Computed values

| formula | space group | system | expt. | method | remark | result |
|---|---|---|---|---|---|---|
| FrNa2AsTe4 | I-42m | - | - | LDA | - | formation energy per atom -0.45 eV per atom |
| ScP2 | P6/mmm | - | - | HSE03 | - | calculated band gap Eg 0.00 eV |
| 1T-platinum ditelluride | - | -1% uniaxial deformation along [11-20] | - | LDA | - | N(E) within ~0.2 eV of EF 0.430 states/eV per atom; average Fermi velocity 6.032 10⁵ m/s; E_strained − E_unstrained 0.823 meV atom⁻¹; uniaxial stress σ (positive in tension) -1.005 GPa |
| SnPtGe | F-43m | - | - | r2SCAN | - | electron-phonon coupling constant λ 0.550; electron mean free path at 300 K 7.948 nm |
| BeCd4S5 | I-4m2 | - | - | PBEsol | doubtful | ⟨ε∞⟩ 6.215; static refractive index n(0) averaged over directions 2.493 |
| Sr2CuO3 | Immm | +1% uniaxial strain along [001] | - | PET-MAD-S 1.6 (machine-learned potential) | without LO-TO splitting | maximum zone-center phonon frequency (no LO-TO splitting) 530 cm^-1 |
| Sr2PbSiCl2 | C2/c | - | - | r2SCAN | - | calculated band gap Eg 0.00 eV |
| Ba2AgAs | R3m | - | - | WC | - | formation energy per atom -0.70 eV per atom |
| Ga2SbB2P5 | Cm | - | - | r2SCAN | - | electron effective mass 0.41 m₀ |
| Nb4WCr | P4/mmm | - | - | BLYP | - | calculated band gap Eg 0.00 eV |
| zinc orthotitanate | Imma | - | Zn2TiO4 (alloy, Fd-3m): highest zone-centre phonon = 721 cm⁻¹ (295 K, polarized Raman) | PBEsol | without LO-TO splitting | maximum zone-center phonon frequency (no LO-TO splitting) 672 cm^-1 |
| SrMn2Sb2 | P-3m1 | - | - | PBEsol+DMFT | not the ground state | long-time d-shell moment in the paramagnet (maximum over sites) 3.683 μ_B; largest unscreened (instantaneous) d-shell local moment 3.803 μ_B |
| Ba4Pb2BiAsSb2 | Pm | cell parameters taken from Ba4Hg2BiAsSb2 | - | PBEsol | without LO-TO splitting | maximum zone-center phonon frequency (no LO-TO splitting) 156 cm^-1 |
| ordered ZnS0.5Se0.5 | P-4m2 | - | - | r2SCAN | - | V/N 21.1 Å³/atom |
| B7P3As2Sb2 | R3m | - | - | r2SCAN | - | electron effective mass 0.32 m₀ |
| CoPt2Fe2 | I4mm | - | - | r2SCAN | - | formation energy per atom -0.26 eV per atom |
| ordered Ga0.5Al0.5As0.5P0.25Sb0.25 | P2 | - | - | PBEsol | - | electron effective mass 0.09 m₀ |
| Fe2AlSi | P4/mmm | -2.4% (100) biaxial strain | - | PBEsol | without LO-TO splitting | maximum zone-center phonon frequency (no LO-TO splitting) 427 cm^-1 |
| IrO2 | P42/mnm | -3% uniaxial strain along [001] | unstrained IrO2 (P42/mnm): volume = 10.68 Å³/atom (diffraction) | r2SCAN | - | V/N 10.5 Å³/atom |
| Ga3SeS | P2/m | - | - | SevenNet-0 (machine-learned potential) | doubtful: it relaxed to a cell whose proportions differ from the given one's by over 8%; without LO-TO splitting | maximum zone-center phonon frequency (no LO-TO splitting) 249 cm^-1 |
| ordered Sn0.125Si0.375Ge0.5 | R3m | - | - | PBEsol | - | N(E) within ~0.2 eV of EF 0.076 states/eV per atom |
| tantalum monoxide | P4/nmm | -1.2% uniaxial deformation along [001] | unstrained TaO (Fm-3m): volume = 10.81 Å³/atom (diffraction) | r2SCAN | - | V/N 11.4 Å³/atom |
| SrAuZnSi2 | I-4m2 | - | - | LDA | - | calculated band gap Eg 0.00 eV |
| SrZn2 | I4_1/amd | - | - | r2SCAN | - | product of resistivity and electron mean free path along the c direction 15.54 10⁻¹⁶ Ω m² |
| BaScMg2In2 | P-3m1 | - | - | r2SCAN | - | product of resistivity and electron mean free path along the c direction 44.34 10⁻¹⁶ Ω m² |
| AlGeO3 | P-31m | - | - | PBEsol | - | calculated band gap Eg 3.26 eV |
| BiNbO4 | P-1 | - | BiNbO4 (Pnna): static permittivity = 42 (with 0.75 wt% of V₂O₅ added, by microwave dielectric measurement, on a polycrystal over 94% dense) | r2SCAN | - | static dielectric constant ε0 45.7 |
| KBaBi | F-43m | - | - | RPA@r2SCAN | - | formation energy per atom -0.83 eV per atom |
| CuAg2SnTe4 | I-42m | - | - | LDA | - | N(E) within ~0.2 eV of EF 0.483 states/eV per atom |
| LaPtSi | I4_1md | -1.5% (001) biaxial strain | - | r2SCAN | doubtful | E_strained − E_unstrained 5.026 meV atom⁻¹ |
| phosphorus | R-3m | at 4 GPa | P (A17, Cmce) at ambient pressure: band gap = 0.3 eV | r2SCAN | - | calculated band gap Eg 1.11 eV |
| CsKRb2Ag4Te4 | I4mm | - | - | r2SCAN | doubtful | directionally averaged hole effective mass (harmonic mean) 0.471 m₀ |